Al$_2$Li$_3$Sb$_2$ (C2/m) by PBE -> density of states within about 0.2 eV of the Fermi level 0.264 states/eV per atom
Au$_8$CaHfSb$_4$ (C2/m) by PBE -> volume 22.0 Å³/atom
cubic perovskite BaO$_3$Ti by PBE -> mean electronic relative permittivity 6.574, long-wavelength refractive index (mean over directions) 2.564, birefringence (extraordinary less ordinary index) 0.000; vs measured: refractive index = 2.42 (cubic, paraelectric phase at the Curie point); BaO3Ti (P4mm): size of the birefringence = 0.07 (single crystal); BaO3Ti (tetragonal perovskite, P4mm): electronic permittivity = 5.3 (single crystal, ellipsometry)
Ge-I, 1.5 GPa by PBEsol+SOC -> calculated smallest direct gap 0.334 eV
GePt$_2$Si (Pmc2$_1$) by PBE -> density of states within about 0.2 eV of the Fermi level 0.251 states/eV per atom
GeMo$_2$SnTe$_6$ (R3) by PBE+D2 (remark: doubtful: it includes the strain energy of another functional's geometry) -> formation energy 0.03 eV/atom
rock-salt ClRb by GW (G₀W₀@PBE) -> calculated smallest direct gap 7.765 eV; vs measured: band gap = 8.3 eV
CoSi$_2$V (P2$_1$) by WC (remark: doubtful: it includes the strain energy of another functional's geometry) -> formation energy -0.50 eV/atom